Computed values

DFT-r2SCAN run on C3Si7 (Cm), +1.6% (001) biaxial strain finished: a = 11.61 angstrom, unit-cell edge length b = 3.352 angstrom, c-axis length = 8.325 angstrom, mass density = 2.778 g/cm3, average nearest-neighbor distance ⟨d_NN⟩ = 2.003 angstrom, d_min(C–first shell) = 1.890 angstrom
r²SCAN+D3(BJ) run on C3H20N4S10 (Fmm2), pressurized to 1.5 GPa finished: a = 7.424 angstrom, unit-cell edge length b = 19.01 angstrom, c-axis length = 12.86 angstrom, mass density = 1.584 g/cm3, average nearest-neighbor distance ⟨d_NN⟩ = 1.282 angstrom, d_min(S–first shell) = 1.372 angstrom
r²SCAN+D3(BJ) run on Sn3CuAg8 (P3m1), pressurized to 1 GPa (remark: doubtful: the k-mesh, or the interpolation on it, may be too coarse) finished: a = 3.023 angstrom, c-axis length = 28.24 angstrom
rVV10 run on C23H11F5O2S2 (P-1), pressurized to 1.5 GPa finished: a = 7.855 angstrom, unit-cell edge length b = 9.662 angstrom, c-axis length = 12.00 angstrom, mass density = 1.899 g/cm3, average nearest-neighbor distance ⟨d_NN⟩ = 1.262 angstrom, d_min(C–first shell) = 1.081 angstrom [experiment: C23H11F5O2S2 (P-1): a = 8.326, b = 9.951, c = 12.787 Å (293 K, X-ray diffraction, on the paper's own axes)]
r²SCAN+D3(BJ) run on SiI3F (Pnma), pressurized to 4.5 GPa finished: a = 8.515 angstrom, unit-cell edge length b = 10.41 angstrom, c-axis length = 6.601 angstrom, mass density = 4.858 g/cm3, average nearest-neighbor distance ⟨d_NN⟩ = 2.071 angstrom, first-shell ⟨d⟩ at the Si site = 1.587 angstrom
r²SCAN+rVV10 run on ScGeSbSe4 (R3m), -0.8% (0001) biaxial strain finished: a = 3.870 angstrom, c-axis length = 40.33 angstrom, mass density = 5.289 g/cm3, average nearest-neighbor distance ⟨d_NN⟩ = 2.680 angstrom, d_min(Sb–first shell) = 2.735 angstrom, largest Sb–ligand distance in the first coordination shell = 3.055 angstrom
HSE06+D3 run on C4Cl4S3 (P-1), pressurized to 2 GPa finished: a = 7.329 angstrom, unit-cell edge length b = 7.666 angstrom, c-axis length = 8.478 angstrom, mass density = 2.263 g/cm3, average nearest-neighbor distance ⟨d_NN⟩ = 1.641 angstrom, d_min(Cl–first shell) = 1.677 angstrom
DFT-HSE06 run on ZrGeO4 (P4/nbm), -1% (001) biaxial strain finished: a = 5.067 angstrom, c-axis length = 4.719 angstrom, mass density = 6.244 g/cm3, average nearest-neighbor distance ⟨d_NN⟩ = 1.846 angstrom, d_min(Zr–first shell) = 2.192 angstrom, largest Zr–ligand distance in the first coordination shell = 2.192 angstrom
DFT-HSE06 run on Ta2BaS6 (C2/m), +2% (100) biaxial strain finished: a = 11.74 angstrom, unit-cell edge length b = 4.809 angstrom, c-axis length = 9.592 angstrom, mass density = 4.614 g/cm3, average nearest-neighbor distance ⟨d_NN⟩ = 2.416 angstrom, d_min(Ta–first shell) = 2.261 angstrom
r²SCAN+D3(BJ) run on RuOCl2 (Immm) finished: a = 3.536 angstrom, unit-cell edge length b = 3.643 angstrom, c-axis length = 11.37 angstrom, mass density = 4.261 g/cm3, average nearest-neighbor distance ⟨d_NN⟩ = 2.107 angstrom, d_min(O–first shell) = 1.822 angstrom [experiment: a = 3.52 Å (on the paper's own axes)]
DFT-r2SCAN run on AuHf4GeC2 (P-6m2), +1.5% (0001) biaxial strain finished: a = 3.342 angstrom, c-axis length = 13.58 angstrom, mass density = 12.73 g/cm3, average nearest-neighbor distance ⟨d_NN⟩ = 2.443 angstrom, d_min(C–first shell) = 2.286 angstrom, largest C–ligand distance in the first coordination shell = 2.317 angstrom
DFT-HSE06 run on SnPb4Se2Te3 (R-3m), +2.25% (0001) biaxial strain finished: a = 4.585 angstrom, c-axis length = 53.70 angstrom, mass density = 7.582 g/cm3, average nearest-neighbor distance ⟨d_NN⟩ = 3.179 angstrom, d_min(Sn–first shell) = 3.089 angstrom, largest Sn–ligand distance in the first coordination shell = 3.089 angstrom
DFT-HSE06 run on ZnN6 (C2), +0.8% (010) biaxial strain finished: a = 11.26 angstrom, unit-cell edge length b = 5.710 angstrom, c-axis length = 7.291 angstrom, mass density = 2.357 g/cm3, average nearest-neighbor distance ⟨d_NN⟩ = 1.281 angstrom, d_min(N–first shell) = 1.133 angstrom
DFT-r2SCAN run on Ni2CoNb3Si3 (P3m1), -1% (0001) biaxial strain finished: a = 3.779 angstrom, c-axis length = 10.76 angstrom, mass density = 6.728 g/cm3, average nearest-neighbor distance ⟨d_NN⟩ = 2.358 angstrom, d_min(Co–first shell) = 2.306 angstrom, largest Co–ligand distance in the first coordination shell = 2.493 angstrom
DFT-r2SCAN run on SnInIrCa (Cmc2_1), pressurized to 2 GPa finished: a = 4.335 angstrom, unit-cell edge length b = 10.55 angstrom, c-axis length = 7.622 angstrom, mass density = 8.872 g/cm3, average nearest-neighbor distance ⟨d_NN⟩ = 2.785 angstrom, ⟨d⟩ from the In site to its 10 NNs = 3.081 angstrom
DFT-r2SCAN run on AuCu3S2 (R32) finished: a = 6.932 angstrom, c-axis length = 8.162 angstrom, mass density = 6.626 g/cm3, average nearest-neighbor distance ⟨d_NN⟩ = 2.187 angstrom, d_min(S–first shell) = 2.162 angstrom, largest S–ligand distance in the first coordination shell = 2.309 angstrom